Simulation summary

| Crystal | Space group | System | Theory | Result | measured |
|---|---|---|---|---|---|
| Zn$_{5}$S$_{2}$SeTe$_{2}$ | R3m | - | B3PW91 | calculated direct gap E$_{g}$,dir 1.653 eV | - |
| HfZrTiSe$_{6}$ | P312 | at 2 gigapascals | r²SCAN+D3(BJ) | lowest zone-center optical phonon frequency (negative if imaginary) 63.87 cm⁻¹ | - |
| AlB$_{2}$N$_{2}$P | I$\bar{4}$m2 | +3% [110] uniaxial strain | r²SCAN | energy relative to the unstrained structure 8.361 meV per atom; applied uniaxial stress (σ > 0 for tension) 9.910 GPa | - |
| ZrSc$_{2}$Pt$_{3}$Pd$_{3}$In$_{3}$ | Imm2 | ε$_{biax}$ = +1% in the (100) plane | r²SCAN | calculated energy band gap 0.0 eV | - |
| Y$_{6}$SnSiC$_{2}$ | Fm$\bar{3}$m | - | r²SCAN | density ρ 5.144 g/cm3; mean nearest-neighbour distance 2.623 angstrom; unit cell dimension a 9.688 angstrom; mean distance d$_{avg}$ of the 12 nearest atoms from the Si site 3.425 angstrom | - |
| VNbMoP$_{3}$ | R3 | - | r²SCAN+D3(BJ)-ATM | calculated energy band gap 0.0 eV | - |
| AlN | R3m | at 2.5 gigapascals | HSE06 | calculated direct gap E$_{g}$,dir 5.707 eV | AlN (F-43m): smallest direct gap 5.93 eV (film, spectroscopic ellipsometry) |
| In$_{7}$NAs$_{6}$ | R3 | - | HISS | calculated energy band gap 0.4 eV | - |
| CaMgAgY | F$\bar{4}$3m | +2.4% [110] uniaxial strain | PBEsol | lowest zone-center optical phonon frequency (negative if imaginary) 63.41 cm⁻¹ | - |
| Lu$_{2}$TeH$_{4}$ | R$\bar{3}$m | - | MACE-MPA-0 (machine-learned potential) | bulk modulus 79 GPa | - |
| NaKZnS2 | P3m1 | - | BEEF-vdW | cell volume per atom 26 A^3/atom | - |
| Zr$_{4}$Ta$_{4}$AgAu$_{3}$ | I4mm | - | r²SCAN | electronic density of states near the Fermi level (within about 0.4 eV) 0.792 states/eV per atom; largest normal-mode wavenumber at the simulation cell's Brillouin-zone center 197.1 cm⁻¹; formation energy referenced to the P4/nmm phases of ZrTaAg and ZrTaAu -3.536 meV per atom | - |